{"compound": "LiS", "space_group": "P-62m, No. 189", "method": "DFT-PBE", "cell volume per atom [Å³ per atom]": 16.9}
{"compound": "MgZnSn2O6", "space_group": "Cm", "method": "MACE-MPA-0 (machine-learned potential)", "cell volume per atom [Å³ per atom]": 12.8}
{"compound": "Mg4As2Te", "space_group": "P-6m2", "method": "revPBE+D3(BJ)", "cell volume per atom [Å³ per atom]": 29.1}
{"compound": "In4Al3P3As4", "space_group": "R3m, No. 160", "method": "PET-OMat-S (machine-learned potential)", "cell volume per atom [Å³ per atom]": 25.6}
{"compound": "Ti", "space_group": "P6/mmm", "system": "-1.6% biaxial strain in the (11-20) plane", "method": "DFT (LDA)", "cell volume per atom [Å³ per atom]": 15.6, "experiment": "unstrained Ti (P63/mmc): volume 17.66 Å³/atom (diffraction)"}
{"compound": "Mn2GeMoO7", "space_group": "Cm, No. 8", "method": "MACE-MPA-0 (machine-learned potential)", "cell volume per atom [Å³ per atom]": 13.8}
{"compound": "Cs2Ni3P2I2", "space_group": "Fmm2", "system": "at 1 GPa", "method": "DFT (LDA)", "cell volume per atom [Å³ per atom]": 24.9}
{"compound": "In2B3N3As2", "space_group": "Cm, No. 8", "system": "under 5 GPa pressure", "method": "PET-OMAD-S (machine-learned potential)", "cell volume per atom [Å³ per atom]": 12.6}
{"compound": "L12 Cu3Al", "space_group": "Pm-3m, No. 221", "method": "DFT-r2SCAN", "cell volume per atom [Å³ per atom]": 12.1}
{"compound": "Ba2YCu3O8", "space_group": "P4/mmm", "system": "-1% biaxial strain in the (001) plane", "method": "DFT-PBEsol", "cell volume per atom [Å³ per atom]": 12.0}
{"compound": "BaMg2V2O8", "space_group": "R-3, No. 148", "method": "PBE+U", "cell volume per atom [Å³ per atom]": 13.4, "experiment": "BaMg2V2O8 (I41/acd): volume 12.55 Å³/atom (diffraction)"}
{"compound": "MnFePd3Ni3", "space_group": "Amm2, No. 38", "system": "under uniaxial strain of +0.75% in the [010] direction", "method": "MACE-MPA-0 (machine-learned potential)", "cell volume per atom [Å³ per atom]": 13.3}